With optB88-vdW, we obtain for LiBiCl4 [C2/m] a G_Hill of 11.38 GPa, a Young's modulus (Voigt–Reuss–Hill average) of 29.41 GPa and a Poisson's ratio (Voigt–Reuss–Hill average) of 0.292. Calculations on Sc₂YN₃ [#164] with SevenNet-l3i5 (machine-learned potential) yield a G_Hill of 121.5 GPa, a Young's modulus (Voigt–Reuss–Hill average) of 296.0 GPa, a C11 of 337.0 GPa, a C12 of 96.56 GPa, a C13 of 89.81 GPa and a C33 of 349.0 GPa. Calculations on SnSi4CGe4 [R3m] with PET-MAD-S 1.6 (machine-learned potential) yield a G_Hill of 41.80 GPa, a Young's modulus (Voigt–Reuss–Hill average) of 107.0 GPa, a C11 of 127.5 GPa, a C12 of 56.78 GPa, a C13 of 46.13 GPa and a C33 of 180.8 GPa. With PET-MAD-S 1.6 (machine-learned potential), we obtain for TiTa2NbC4 [R3m] a G_Hill of 156.4 GPa, a Young's modulus (Voigt–Reuss–Hill average) of 386.1 GPa, a C11 of 439.8 GPa, a C12 of 119.9 GPa, a C13 of 167.0 GPa and a C33 of 391.9 GPa. With PBE+D3, we obtain for In4PN3 [P-43m] (remark: doubtful) a G_Hill of 38.12 GPa, a Young's modulus (Voigt–Reuss–Hill average) of 101.1 GPa, a C11 of 128.3 GPa, a C12 of 80.50 GPa, a C44 of 52.13 GPa and a Poisson's ratio (Voigt–Reuss–Hill average) of 0.325. Calculations on Ca₂CdSnS₄ [#123] with PET-OMAD-S (machine-learned potential) yield a G_Hill of 32.63 GPa, a Young's modulus (Voigt–Reuss–Hill average) of 83.41 GPa, a C11 of 136.7 GPa, a C12 of 23.64 GPa, a C13 of 26.59 GPa and a C33 of 136.8 GPa. With SevenNet-0 (machine-learned potential), we obtain for Co3Cu4Ga [P3m1] a G_Hill of 34.23 GPa, a Young's modulus (Voigt–Reuss–Hill average) of 94.97 GPa, a C11 of 194.2 GPa, a C12 of 133.6 GPa, a C13 of 96.09 GPa and a C33 of 224.5 GPa. With PET-OMAD-S (machine-learned potential), we obtain for Rb₂AgInBr₆ [#225] (with the lattice vectors of Cs₂AgInBr₆) a G_Hill of 8.26 GPa, a Young's modulus (Voigt–Reuss–Hill average) of 22.26 GPa, a C11 of 40.18 GPa, a C12 of 16.36 GPa, a C44 of 6.44 GPa and a Poisson's ratio (Voigt–Reuss–Hill average) of 0.347. Calculations on GaB₄P₄As [#160] with SevenNet-0 (machine-learned potential) yield a G_Hill of 48.88 GPa, a Young's modulus (Voigt–Reuss–Hill average) of 129.6 GPa, a C11 of 191.6 GPa, a C12 of 87.68 GPa, a C13 of 85.51 GPa and a C33 of 219.4 GPa. Calculations on ZrTaSi₄ [#3] with MACE-MPA-0 (machine-learned potential) yield a G_Hill of 112.5 GPa, a Young's modulus (Voigt–Reuss–Hill average) of 282.4 GPa, a Poisson's ratio (Voigt–Reuss–Hill average) of 0.254, a polycrystalline longitudinal elastic wave velocity v_l of 7.005 km/s, a transverse elastic wave velocity in the polycrystal of 4.020 km/s and a θ_D from the mean sound velocity of 535.8 K. With DFT (PBE), we obtain for CdZnO₂ [#156] a G_Hill of 25.13 GPa, a Young's modulus (Voigt–Reuss–Hill average) of 69.68 GPa, a C11 of 130.4 GPa, a C12 of 79.96 GPa, a C13 of 82.42 GPa and a C33 of 178.3 GPa. With PET-OMat-S (machine-learned potential), we obtain for Pb3Si4Ge7 [Cm] a G_Hill of 29.43 GPa and a Young's modulus (Voigt–Reuss–Hill average) of 73.92 GPa. Calculations on GaWN₂ [#194] with SevenNet-l3i5 (machine-learned potential) yield a G_Hill of 58.92 GPa, a Young's modulus (Voigt–Reuss–Hill average) of 169.4 GPa, a C11 of 558.3 GPa, a C12 of 378.3 GPa, a C13 of 378.9 GPa and a C33 of 682.1 GPa. Calculations on Zn₃SeTe₂ [#36] with Stillinger-Weber (force field) yield a G_Hill of 27.72 GPa and a Young's modulus (Voigt–Reuss–Hill average) of 73.11 GPa. Calculations on SnSi₄Ge₅ [#160] with PET-OMAD-S (machine-learned potential) yield a G_Hill of 36.28 GPa, a Young's modulus (Voigt–Reuss–Hill average) of 92.59 GPa, a C11 of 124.6 GPa, a C12 of 43.41 GPa, a C13 of 37.02 GPa and a C33 of 136.2 GPa. Calculations on TiSiC₂ [#160] with PET-MAD-S 1.6 (machine-learned potential) yield a G_Hill of 99.54 GPa, a Young's modulus (Voigt–Reuss–Hill average) of 252.4 GPa, a C11 of 361.6 GPa, a C12 of 94.43 GPa, a C13 of 90.14 GPa and a C33 of 360.1 GPa. Experimentally, CO2 (solid, Pa-3) has a Young's modulus of 13.12 GPa (80 K). With DFT (PBE), we obtain for α-cristobalite-like carbon dioxide a G_Hill of 134.5 GPa, a Young's modulus (Voigt–Reuss–Hill average) of 298.1 GPa, a C11 of 327.9 GPa, a C12 of 23.32 GPa, a C13 of 59.19 GPa and a C33 of 213.6 GPa. Experimentally, unstrained MgAl2O4 (Fd-3m) has a C11 of 281.3 GPa (293 K, resonant sphere technique). Experimentally, unstrained MgAl2O4 (cubic, Fd-3m) has a C44 of 154.8 GPa (single crystal, 298 K). Experimentally, unstrained MgAl2O4 (spinel, Fd-3m) has a shear modulus of 110 GPa (298 K), a Young's modulus of 275 GPa (ceramic, 298 K, grain size 50-200 um) and a C12 of 153 GPa (single crystal, 298 K). Calculations on magnesium aluminate [#227] (with the lattice vectors of MgRh₂O₄) with MACE-MPA-0 (machine-learned potential) yield a G_Hill of 70.45 GPa, a Young's modulus (Voigt–Reuss–Hill average) of 165.1 GPa, a C11 of 132.7 GPa, a C12 of 59.23 GPa and a C44 of 108.8 GPa. Calculations on α-V2O5 [Pmmn] with PBE+D3(BJ) yield a G_Hill of 32.22 GPa and a Young's modulus (Voigt–Reuss–Hill average) of 82.53 GPa. With DFT (PBE), we obtain for rocksalt lanthanum nitride a G_Hill of 67.53 GPa, a Young's modulus (Voigt–Reuss–Hill average) of 171.2 GPa, a C11 of 205.5 GPa, a C12 of 81.54 GPa, a C44 of 71.51 GPa and a Poisson's ratio (Voigt–Reuss–Hill average) of 0.268. With MACE-MPA-0 (machine-learned potential), we obtain for Ca₆GaN₅ [#193] a G_Hill of 29.23 GPa, a Young's modulus (Voigt–Reuss–Hill average) of 77.66 GPa, a C11 of 144.0 GPa, a C12 of 59.14 GPa, a C13 of 29.26 GPa and a C33 of 157.1 GPa. Calculations on SnAl₂HfO₆ [#146] with MACE-MPA-0 (machine-learned potential) yield a G_Hill of 65.07 GPa, a Young's modulus (Voigt–Reuss–Hill average) of 171.8 GPa, a C11 of 310.6 GPa, a C12 of 144.0 GPa, a C13 of 77.79 GPa and a C33 of 240.3 GPa. With PET-OMAD-S (machine-learned potential), we obtain for niobium arsenide [#109] a G_Hill of 75.12 GPa, a Young's modulus (Voigt–Reuss–Hill average) of 194.0 GPa, a C11 of 242.4 GPa, a C12 of 147.4 GPa, a C13 of 109.9 GPa and a C33 of 195.8 GPa. With MACE-MPA-0 (machine-learned potential), we obtain for Mg3CdSnSiO8 [R3m] a G_Hill of 62.85 GPa, a Young's modulus (Voigt–Reuss–Hill average) of 165.5 GPa, a C11 of 238.8 GPa, a C12 of 110.2 GPa, a C13 of 101.0 GPa and a C33 of 249.6 GPa. With DFT (r2SCAN), we obtain for cubic potassium cadmium fluoride [#221] a G_Hill of 24.01 GPa, a Young's modulus (Voigt–Reuss–Hill average) of 64.29 GPa, a C11 of 131.8 GPa, a C12 of 33.79 GPa and a C44 of 14.23 GPa. With PBE+D3(BJ), we obtain for ZrSSe [#156] a G_Hill of 26.89 GPa, a Young's modulus (Voigt–Reuss–Hill average) of 65.26 GPa, a C12 of 25.26 GPa, a C13 of 9.39 GPa and a C33 of 47.32 GPa. Calculations on TiPtSi [#216] with DFT (PBEsol) yield a G_Hill of 74.01 GPa, a Young's modulus (Voigt–Reuss–Hill average) of 195.3 GPa, a C11 of 246.5 GPa, a C12 of 146.7 GPa and a C44 of 96.36 GPa. In the lab, Au (Fm-3m) shows a shear modulus of 27.6 GPa, a Young's modulus of 78 GPa (isotropic), a C11 of 186 GPa (fcc, single crystal, 298 K), a C12 of 163 GPa (fcc, 298 K), a C44 of 42 GPa (cubic, single crystal, 296.5 K) and a Poisson's ratio of 0.42 (fcc, as drawn). Calculations on Au [Fm-3m] with EAM (force field) yield a G_Hill of 26.64 GPa, a Young's modulus (Voigt–Reuss–Hill average) of 75.88 GPa, a C11 of 183.4 GPa, a C12 of 159.2 GPa, a C44 of 44.78 GPa and a Poisson's ratio (Voigt–Reuss–Hill average) of 0.424. Experiment gives CdO (Fm-3m) a Debye temperature of 255 K (NaCl type, 298 K, diffraction, X-ray Debye-Waller factors). With DFT (PBEsol), we obtain for rocksalt cadmium oxide a G_Hill of 48.31 GPa, a Young's modulus (Voigt–Reuss–Hill average) of 130.5 GPa, a Poisson's ratio (Voigt–Reuss–Hill average) of 0.351, a polycrystalline longitudinal elastic wave velocity v_l of 5.073 km/s, a transverse elastic wave velocity in the polycrystal of 2.430 km/s and a θ_D from the mean sound velocity of 345.7 K. With MACE-MPA-0 (machine-learned potential), we obtain for GeSi₄C₄Sn [#156] (remark: doubtful: it relaxed to a cell whose proportions differ from the given one's by over 8%) a G_Hill of 53.49 GPa, a Young's modulus (Voigt–Reuss–Hill average) of 141.0 GPa, a C11 of 236.3 GPa, a C12 of 78.42 GPa, a C13 of 97.26 GPa and a C33 of 159.4 GPa. With PET-OMat-S (machine-learned potential), we obtain for Lu2CuGa8 [P4/mmm] a G_Hill of 32.97 GPa, a Young's modulus (Voigt–Reuss–Hill average) of 85.70 GPa, a C11 of 119.3 GPa, a C12 of 36.29 GPa, a C13 of 52.72 GPa and a C33 of 121.7 GPa. With MACE-MPA-0 (machine-learned potential), we obtain for ScAl₂Sb₃ [#187] a G_Hill of 21.11 GPa, a Young's modulus (Voigt–Reuss–Hill average) of 55.86 GPa, a C11 of 68.53 GPa, a C12 of 34.96 GPa, a C13 of 46.19 GPa and a C33 of 94.93 GPa.